cubic La-Ag-Cu compound LaAgCu4 (F-43m, No. 216) was studied in HSE06, where its formation energy per atom equals -0.18 eV atom⁻¹.
trigonal Ba3NbO9SrTa (P3m1, No. 156) was studied in SCAN (remark: doubtful: it includes the strain energy of another functional's geometry), where its formation energy per atom equals -3.29 eV atom⁻¹.
Within r2SCAN, tetragonal AsCa4ClSe2 (I4/mmm, No. 139) is found to have a crystallographic density D_x of 3.402 g cm⁻³, an average nearest-neighbor distance of 2.910 angstrom, a lattice parameter a of 5.899 angstrom, a c lattice constant of 12.03 angstrom and a mean distance d_avg of the 6 nearest atoms from the Se site of 2.972 angstrom.
Within r²SCAN+SOC, hexagonal zirconium digermanide (ZrGe2) (P6_222, No. 180) is found to have a cell volume per atom of 18.1 Å³/atom. Experiment gives ZrGe2 (Cmcm) a volume of 17.78 Å³/atom (diffraction).
Within SCAN+rVV10, Cd4Zn4S5Se3 (P3m1) (remark: doubtful: it includes the strain energy of another functional's geometry) is found to have a formation energy per atom of -0.77 eV atom⁻¹.
Within vdW-DF3-opt2, VIr (C2/m) is found to have a cell volume per atom of 13.7 Å³/atom. Measurements on VIr (P4/mmm) find a volume of 13.79 Å³/atom (diffraction).
Within r2SCAN, tetragonal ordered Zr4Al0.5In0.5 (P4/m, No. 83) is found to have a N(E) within ~0.2 eV of E_F of 0.989 states/eV per atom.
cubic Ni-Pt-Al compound Ni3PtAl8 (Pm-3m, No. 221) was studied in PBEsol, where its formation energy per atom equals -0.54 eV atom⁻¹.
rhombohedral ordered Cd0.5Zn0.5Te (R3m, No. 160) was studied in r2SCAN, where its cell volume per atom equals 31.8 Å³/atom.
Within MACE-MPA-0 (machine-learned potential), Ba2CuPdGe6 (Amm2) is found to have an isotropic shear modulus μ (Hill approximation) of 27.29 GPa, a modulus of elasticity (Hill average) of 71.17 GPa, a Poisson's ratio ν_H in the Hill approximation of 0.304, a polycrystalline longitudinal elastic wave velocity v_l of 3.841 km s⁻¹, an isotropic aggregate V_S of 2.039 km s⁻¹ and an elastic Debye temperature θ_D of 241.1 K.
tetragonal Cr2GeSiY (I4mm, No. 107) was studied in HSE06 (remark: not the ground state), where its theoretical E_g equals 0.00 eV.
trigonal AgSnGaF6 (silver tin gallium fluoride) (P312, No. 149) was studied in PBEsol (remark: without LO-TO splitting), where its maximum zone-center phonon frequency (no LO-TO splitting) equals 489 cm-1.